In the lab, ZnSnP2 (I-42d) shows a band gap of 1.45 eV (298 K). Calculations on zinc tin diphosphide (ZnSnP₂) [P-4m2, tetragonal] with HSE yield a computed band gap of 1.29 eV.
With r²SCAN+U, we obtain for Co1 Ni1 O4 Y1 [Pnma, orthorhombic] a density of 5.21 g/cm³.
With r²SCAN+rVV10, we obtain for H1 Hf1 O1 [P-4m2, tetragonal] a density of 11.04 g/cm³, an energy above competing phases of 66 meV/atom, a cohesive energy of 6.10 eV/atom and a states at Fermi level of 0.14 per eV per atom.
With r²SCAN, we obtain for Ca5VP4 [R-3m] a largest atomic moment of 2.20 μB, a magnetisation of 0.00 T and a lead of parallel spins over the best other order of -77 meV per magnetic atom.
With the learned potential PET-MAD, at its own relaxed structure and not DFT's, we obtain for Be3 Hg1 O4 [P-62c, hexagonal] a volume in a learned potential, at its own relaxed structure of 9.88 Å³ per atom, a formation energy in a learned potential, at its own relaxed structures of -2.158 eV per atom and an energy above rivals in a learned potential, at its own relaxed structures of 179 meV per atom.
Calculations on Ruddlesden-Popper Ba₂ZrO₄ with r²SCAN yield a density of 6.02 g/cm³ and a cohesive energy of 6.40 eV/atom.
With r²SCAN, we obtain for η-Nb₃Cr₃C a formation energy of -0.11 eV/atom.
Calculations on AgCu2AsO4 [P-1] with r²SCAN+rVV10 yield a volume of 12.4 Å³/atom.
With r²SCAN, we obtain for Cd1 Na4 O3 [Imm2, orthorhombic] an electronic permittivity by r2SCAN of 3.34.
Experiment gives B2O3 (α, hexagonal, P3121) a band gap of 9.0 eV. Calculations on diboron trioxide-II with G0W0 with the Bethe-Salpeter equation (from r²SCAN) (remark: estimated for the indirect exciton, with the direct one at 11.39 eV) yield a computed optical gap by G0W0 and the Bethe-Salpeter equation of 11.13 eV.
With r²SCAN+rVV10, we obtain for Ga2RuOS2 [P21/c] a density of 5.23 g/cm³, an energy above competing phases of 276 meV/atom, a cohesive energy of 4.44 eV/atom and a states at Fermi level of 0.23 per eV per atom.
With BEEF-vdW, we obtain for D019 ZrNi3 [P63/mmc] a formation energy of -0.48 eV/atom.
Experimentally, MgSiO3 (enstatite, orthorhombic pyroxene) has a shear modulus of 75.7 GPa (298 K, isotropic average). Experimentally, MgSiO3 (phase not stated) has a Young's modulus of 90 GPa (ceramic). Calculations on MgSiO3 [R32] with r²SCAN yield a shear modulus of 138 GPa and a Young's modulus of 344 GPa.
With rev-vdW-DF2, we obtain for lutetium oxide chloride (LuOCl) [P4/nmm, tetragonal] a volume of 16.0 Å³/atom.
With r²SCANh, we obtain for Ge4 K3 Li1 [Pnma, orthorhombic] a band gap by r2SCANh of 1.96 eV.
When Cs3Sb2Br9 (P-3m1) is measured, the volume is 37.80 Å³/atom (diffraction). With HSEsol, we obtain for caesium antimony bromide (Cs₃Sb₂Br₉) [P-3m1, trigonal] a volume of 37.1 Å³/atom.
Calculations on the (311) surface of Lu2MgSe4 [Fd-3m] with r²SCAN yield a surface energy of 0.72 J/m2.
Calculations on Cs4NaPbNS3 [C2/m] with r²SCAN yield a magnetic moment of 0.00 μB/atom.
Calculations on Mn1 S6 Si1 W1 [I222, orthorhombic] with r²SCAN+rVV10 yield a largest atomic moment of 4.00 μB, a magnetisation of 0.00 T and a lead of parallel spins over the best other order of -6 meV per magnetic atom.
Calculations on Ga1 Sb1 Si1 [Pmn2₁, orthorhombic] with r²SCAN+rVV10 yield a magnetic moment of 0.00 μB/atom.
Calculations on Pb1 Sr2 [Pnma, orthorhombic] with HSE yield a computed least direct gap of 0.26 eV.
With r²SCAN+U+rVV10, we obtain for B1 Fe1 O4 Pb1 [Pnma, orthorhombic] a shear modulus of 38 GPa and a Young's modulus of 98 GPa.
With r²SCAN+rVV10, we obtain for Al1 K3 Sb2 [Ibam, orthorhombic] a density of 2.91 g/cm³, an energy above competing phases of -10 meV/atom and a cohesive energy of 2.58 eV/atom.
With derived from the RPA on the spins' coupling (on r²SCAN+U's orbitals), we obtain for MnCr2O8 [P-3] (remark: too small to rank the orders) a lead of the best antiparallel order over parallel spins by the RPA of 0.0 meV per magnetic atom.
Calculations on Co2 Li1 Rh4 Sn3 Ti2 [P-3m1, trigonal] with r²SCAN yield a computed band gap of 0.00 eV.
Calculations on manganese(II) orthogermanate (Mn₂GeO₄) [Pnma, orthorhombic] with HSE yield a computed band gap of 2.90 eV.
With r²SCAN+rVV10, we obtain for F7 Ru1 Xe1 [P2₁/c, monoclinic] a formation energy of -1.53 eV/atom.
Calculations on Ca2 Ta1 Te4 [Immm, orthorhombic] with r²SCAN yield a formation energy of -1.13 eV/atom.
Calculations on C5 Cu1 [P-3m1, trigonal] with r²SCAN+rVV10 yield a density of 3.72 g/cm³, an energy above competing phases of 17 meV/atom, a cohesive energy of 7.10 eV/atom and a states at Fermi level of 0.06 per eV per atom.
Calculations on Ti3Ni2Al [Fd-3m] with r²SCAN yield a bulk modulus of 154 GPa.
Experimentally, AlAs (F-43m) has a density of 3.76 g/cm³ (zincblende) and a cohesive energy of 178.9 kcal/mol. With r²SCAN, we obtain for aluminium arsenide (AlAs) a density of 3.70 g/cm³ and a cohesive energy of 3.86 eV/atom.
Calculations on Fe1 Mn9 [P4/mmm, tetragonal] with r²SCAN yield a shear modulus of 38 GPa and a Young's modulus of 97 GPa.